Calculated properties

HSEsol run on TmNi2B2C [I4/mmm] finished: a-axis lattice constant = 3.469 Å, lattice constant c = 10.158 Å; vs experiment: a = 3.494, c = 10.613 Å (diffraction)
r2SCAN run on orthorhombic perovskite calcium zirconium trioxide finished: mean atomic volume = 12.9 Å^3/atom; vs experiment: volume = 12.87 Å³/atom (diffraction)
HSEsol run on zinc-blende boron nitride (remark: of the electrons alone, at long wavelengths) finished: real part of the refractive index = 2.10, birefringence δ = 0.000; vs experiment: refractive index = 2.12 (cubic); BN (hexagonal layered (hBN), P63/mmc): size of the birefringence = 0.9 (single crystal, at 250 nm, optically negative, imaging spectroscopic ellipsometry)
PBEsol, at 300 K with vibrations, on the crystal relaxed again in that run on ErVO4 [I41/amd] finished: mean atomic volume = 12.9 Å^3/atom; vs experiment: volume = 13.17 Å³/atom (diffraction)